{"formula": "NbPdGe", "sg": "P-6m2", "case": "on the lattice of HfPdGe", "xc": "HSE06 hybrid DFT", "theoretical band gap [eV]": 0.0}
{"formula": "CaPdBi2O6", "sg": "No. 146", "xc": "GGA-PBEsol", "atomic volume [Å³ per atom]": 14}
{"formula": "InAlSTe", "sg": "Pm", "xc": "GGA-PBEsol", "remark": "without LO-TO splitting", "highest Γ-point phonon frequency [1/cm]": 415}
{"formula": "Al4AsS3", "sg": "No. 139", "case": "+3.6% [001] uniaxial strain, lateral dimensions fixed", "xc": "TM", "density of states N(E) averaged over approximately EF ± 0.2 eV [states/eV per atom]": 0.325, "energy relative to the unstrained structure [meV per atom]": 9.382, "tension-positive uniaxial stress [GPa]": 4.619}
{"formula": "BaIrNiCu", "sg": "No. 160", "xc": "MACE-MPA-0 (machine-learned potential)", "atomic volume [Å³ per atom]": 22}
{"formula": "Ba2TiZrO6", "sg": "No. 38", "xc": "GGA-PBEsol", "theoretical Eg^dir [eV]": 3.032}
{"formula": "PdPt3Ag2S6", "sg": "C2/m", "xc": "r2SCAN meta-GGA", "atomic volume [Å³ per atom]": 19}
{"formula": "In2Ga3AsSb4", "sg": "No. 160", "xc": "GGA-PBEsol", "remark": "without LO-TO splitting", "highest Γ-point phonon frequency [1/cm]": 239}
{"formula": "MgBi4O8", "sg": "P-1", "case": "+2% biaxial strain in the (001) plane", "xc": "PET-OMAD-S+D3(BJ) (machine-learned potential)", "wavenumber of the lowest-lying optical phonon at the Brillouin zone centre (negative if imaginary) [1/cm]": 54.82}
{"formula": "α-SnS", "sg": "Pnma", "xc": "B1WC", "theoretical band gap [eV]": 1.5, "observed": "band gap 1.05 eV (alpha-SnS, orthorhombic Pnma)"}
{"formula": "ScTiAg", "sg": "No. 129", "xc": "PBEsol+DMFT", "largest persistent d-electron local moment in the paramagnet [Bohr magnetons]": 0.091, "instantaneous d-shell moment (maximum over sites) [Bohr magnetons]": 1.682, "quasi-particle mass in units of the bare band mass": 1.041}
{"formula": "RbLi2ScP2", "sg": "P-3m1", "xc": "SG4", "theoretical band gap [eV]": 0.9}